Calculations on BeCdSe2 [I-42d] with GGA-PBEsol yield a bulk modulus of 65 GPa. Experiment gives GeO2 (P42/mnm) a bulk modulus of 247 GPa (powder, diamond-anvil X-ray diffraction). With SevenNet-0 (machine-learned potential), we obtain for GeO2 [C2/m, #12] a bulk modulus of 164 GPa. Calculations on Y2HfN3 [P-3m1] with GGA-PBEsol yield a bulk modulus of 206 GPa. With PET-OMAD-S (machine-learned potential), we obtain for Mg2Rh3Si [Cmmm, #65] a bulk modulus of 152 GPa. Calculations on HgMoNi2 [P4/mmm] with r²SCAN yield a bulk modulus of 178 GPa. With Stillinger-Weber (force field), we obtain for Cd4HgS4Se [Imm2, #44] a bulk modulus of 60 GPa. With GGA-PBEsol, we obtain for Sc2RuPd [P4/mmm, #123] a bulk modulus of 142 GPa. Calculations on Pd2Au3Sn2 [C2/m, #12] with GGA-PBEsol yield a bulk modulus of 132 GPa. With GGA-PBEsol, we obtain for Ga6PSb5 [C2, #5] a bulk modulus of 56 GPa. Calculations on MgLu2Ni9 [R3m, #160] with r²SCAN yield a bulk modulus of 155 GPa. Calculations on InGaAl4P6 [P1, #1] with PET-OMAD-S (machine-learned potential) yield a bulk modulus of 79 GPa. With GGA-PBEsol, we obtain for ZrTa5Ru6 [P2/m, #10] a bulk modulus of 259 GPa. With PET-OMat-S (machine-learned potential), we obtain for Hf3Sc3Rh4In6 [Amm2] a bulk modulus of 102 GPa. With MACE-MPA-0 (machine-learned potential), we obtain for Zr2Nb2Pd [I4/mmm] a bulk modulus of 132 GPa. Calculations on NbAl [P4/nmm, #129] with r²SCAN yield a bulk modulus of 133 GPa. With PET-OMat-S (machine-learned potential), we obtain for K3Na3BiSb [Cm, #8] a bulk modulus of 13 GPa. With GGA-PBEsol, we obtain for Sc4Co2Au [R-3m] a bulk modulus of 103 GPa. With PET-MAD-S 1.6 (machine-learned potential), we obtain for Pd2SnP [Pnma] a bulk modulus of 114 GPa. With PET-MAD-S 1.6 (machine-learned potential), we obtain for RbNaMgCdBi2 [Pmm2, #25] a bulk modulus of 20 GPa. With r²SCAN, we obtain for GaAl3Sb2As2 [Amm2, #38] a bulk modulus of 63 GPa. Calculations on Mg4Rh5Zn [P4/mmm, #123] with PET-OMAD-S (machine-learned potential) yield a bulk modulus of 131 GPa. With MACE-MPA-0 (machine-learned potential), we obtain for La2Pt2NiPd7 [C2/m, #12] a bulk modulus of 128 GPa. With LDA, we obtain for Li2BrI [I-42d, #122] a bulk modulus of 20 GPa. Calculations on W4MoS7Se3 [Cm, #8] with PET-OMat-S+D3(BJ) (machine-learned potential) yield a bulk modulus of 57 GPa.